Calculated properties

- eitelite Na2Mg(CO3)2: HSE06+D3 mean atomic volume 10.1 A^3/atom [measured: volume = 10.54 Å³/atom (diffraction)]